Simulation summary

| compound | space group | system | method | remark | result | lab value |
|---|---|---|---|---|---|---|
| GeZrO4 | P-4m2, No. 115 | - | PBE+U | - | calculated smallest direct gap 1.023 eV | - |
| Zr3Ga2 | P4/mbm | - | DFT-PBE | - | volume 20.1 Å³/atom | volume 19.94 Å³/atom (diffraction) |
| SnPb5S4Se2 | P1, No. 1 | +0.5% biaxial strain in the (001) plane | DFT (LDA) | doubtful: the gap is so narrow that the bands may be crossed or inverted | calculated band gap 0.07 eV | - |
| NbWS4 | P-6m2 | - | DFT (LDA) | - | density of states within about 0.2 eV of the Fermi level 0.448 states/eV per atom | - |
| Al2In3PSb4 | R3m, No. 160 | - | MACE-MPA-0 (machine-learned potential) | - | lowest optical phonon at the zone centre (negative if imaginary) 28.31 cm⁻¹ | - |
| GaScYN3 | Cm, No. 8 | - | GLLB-SC | - | calculated band gap 2.40 eV | - |
| SnNi2LiF9 | Cccm, No. 66 | - | PBE+U | - | largest spin moment on one atom 1.840 μB | - |
| SnSi6Ge7 | R3 | - | rVV10 | doubtful: it includes the strain energy of another functional's geometry | energy of formation 0.06 eV/atom | - |
| SiGe | P-3m1, No. 164 | - | DFT-PBEsol | - | energy of formation 0.02 eV/atom | - |
| Co2Cu2Ag | R3m, No. 160 | - | PET-OMat-S (machine-learned potential) | - | energy of formation 0.25 eV/atom | - |
| TiSnPb2O6 | P4/mmm, No. 123 | at 4 GPa | DFT-PBE | - | hole mass (harmonic mean over directions) 0.456 m_e | - |
| ZrSeTe | P3m1, No. 156 | - | r²SCAN+rVV10 | - | density of states within about 0.2 eV of the Fermi level 0.187 states/eV per atom; mean Fermi velocity 4.027 10⁵ m/s | - |
| Al4TeSe2S | - | sheet, +2% uniaxial strain in its plane, at right angles to a shortest lattice vector | DFT-PBEsol | - | mean electron mass 0.46 m_e | - |
| PtLi2 | P6/mmm, No. 191 | - | PET-OMat-S (machine-learned potential) | - | volume 13.5 Å³/atom | volume 13.52 Å³/atom (diffraction) |
| CaPd2As2 | I4/mmm | -4.5% biaxial strain in the (001) plane, other dimensions held | DFT (LDA) | - | density of states within about 0.2 eV of the Fermi level 0.386 states/eV per atom | - |
| Zr2ScKO6 | P4/mmm, No. 123 | - | DFT-HSE06 | - | calculated smallest direct gap 3.437 eV | - |
| Al5C3P | P63mc, No. 186 | - | DFT-PBEsol | - | density of states within about 0.4 eV of the Fermi level 0.073 states/eV per atom | - |
| Ca2SrF6 | P-3m1, No. 164 | - | DFT-PBEsol | - | elastic constant C13 59.62 GPa; elastic constant C33 126.0 GPa; elastic constant C44 45.34 GPa | - |
| Ta2Se8I | I422, No. 97 | +1.6% biaxial strain in the (001) plane, other dimensions held | DFT-PBEsol | - | energy relative to the unstrained cell 2.285 meV/atom; mean in-plane stress, positive in tension 0.812 GPa | - |
| IrCu4Al7 | Pmmm | - | DFT (LDA) | doubtful: it includes the strain energy of another functional's geometry | energy of formation -0.19 eV/atom | - |
| SnScSe2I | I-4m2, No. 119 | - | DFT (LDA) | - | calculated smallest direct gap 0.508 eV | - |
| TaTi3O8 | P2/m, No. 10 | on the lattice of Ti3VO8 | DFT-PBE | - | mean distance to the nearest neighbour 1.948 Å; mean distance from the Ta site to its 6 nearest neighbours 1.992 Å | - |
| open-framework Si (Si24) | Cmcm | - | EDIP (force field) | - | transverse speed of sound in a polycrystal 3.507 km/s; elastic Debye temperature 418.1 K | Si (Fd-3m): transverse speed of sound 5.4 km/s; Si (phase not stated): Debye temperature 625 K (100 to 300 K, calorimetric, chosen to fit specific heat at 100-300 K) |
| GaAlCu2O4 | P-3m1, No. 164 | - | MACE-MPA-0 (machine-learned potential) | - | shear modulus (Hill average) 64.24 GPa; Young's modulus (Hill average) 168.8 GPa; elastic constant C11 232.9 GPa; elastic constant C12 79.47 GPa; elastic constant C13 86.83 GPa; elastic constant C33 445.0 GPa | - |
| TaFeCaPbO6 | F-43m, No. 216 | - | DFT-PBE | - | largest spin moment on one atom 3.996 μB | - |
| GeSiO4 | I-4, No. 82 | +2.25% biaxial strain in the (001) plane, other dimensions held | HSE06@PBE | - | calculated band gap 6.41 eV | - |
| Ti3VSi2Ge2 | Pmmm | - | PET-OMAD-S (machine-learned potential) | - | volume 14.5 Å³/atom | - |
| In3NPAs | P3m1, No. 156 | - | PET-MAD-S 1.6 (machine-learned potential) | - | bulk modulus 75 GPa | - |
| SiO2 | P1, No. 1 | -0.5% biaxial strain in the (001) plane | DFT (LDA) | - | mean electron mass 2.62 m_e | SiO2 (amorphous): electron mass 0.5 m_e (film, tunnelling effective mass, thermally grown thin oxide, Fowler-Nordheim tunnelling) |
| WTiO5 | I4mm, No. 107 | at 1.5 GPa | DFT-r2SCAN | - | calculated band gap 1.12 eV | - |
| Fe2TaW | Fm-3m, No. 225 | - | EAM (force field) | - | bulk modulus 226 GPa | - |
| AlGaPSb | Pmm2, No. 25 | - | DFT-HSE06 | doubtful: the step to a band edge, which was taken from another method's bands, may not hold here | calculated band gap 0.91 eV | - |